{"compound": "Bi3TeSe3", "space_group": "P21/m", "system": "(010) surface, 8.1 Å film", "method": "HISS", "remark": "doubtful: this k-mesh is coarse for a metal", "electron affinity [eV]": 4.24}
{"compound": "WNiSi (tungsten nickel silicide)", "system": "(001)-oriented slab, about 10 Å thick, orientation given in the ordered crystal's axes, with cobalt in place of the outermost tungsten", "method": "HSE06", "density of states within about 0.2 eV of the Fermi level [states/eV per atom]": 0.316, "spin polarisation near the Fermi level [%]": -9.40, "largest spin moment on one atom [μB]": 1.839}
{"compound": "InAlP₂ (indium aluminum phosphide)", "space_group": "I4̄2d", "system": "(1 1 0)-oriented surface, 6.0 Å thick layer", "method": "HSE06", "computed band gap [eV]": 1.40, "observed": "In0.5Al0.5P (zincblende random alloy, F-43m): smallest direct gap = 2.6 eV (film, low-temperature optical absorption)"}
{"compound": "CaCu₄In₈ intermetallic", "space_group": "C2/m", "system": "neutral Cu-on-In antisite (10-fold site), 26-atom cell, chemical potentials of the pure elements", "method": "HSE06", "remark": "doubtful: it includes the strain energy of another functional's geometry", "formation energy [eV]": -0.57}
{"compound": "Ti₃Sn intermetallic", "space_group": "Pm3̄m", "method": "PBEsol+DMFT", "largest lasting moment of a d shell in the paramagnet [μB]": 0.370, "largest instantaneous moment of a d shell [μB]": 1.699, "mass enhancement of the quasiparticles": 1.350}
{"compound": "Y₂Co₃AlGe₄ (yttrium cobalt aluminum germanide)", "space_group": "P4̄m2", "system": "In substitutional on Al, 1 out of 4", "method": "optB88-vdW", "density of states within about 0.4 eV of the Fermi level [states/eV per atom]": 0.677, "spin polarisation near the Fermi level [%]": -10.89, "largest spin moment on one atom [μB]": 0.422}
{"compound": "Hf4NiAl", "space_group": "I422", "system": "Ga substituting for Al, 1 in 4", "method": "r2SCAN", "substitution energy [eV]": -0.53}
{"compound": "Pt₃Cu₄ intermetallic", "space_group": "I4/mmm", "system": "(1 0 0)-oriented surface, 6.8 Å thick layer", "method": "HISS", "remark": "doubtful: it includes the strain energy of another functional's geometry", "surface energy [J/m²]": 1.71}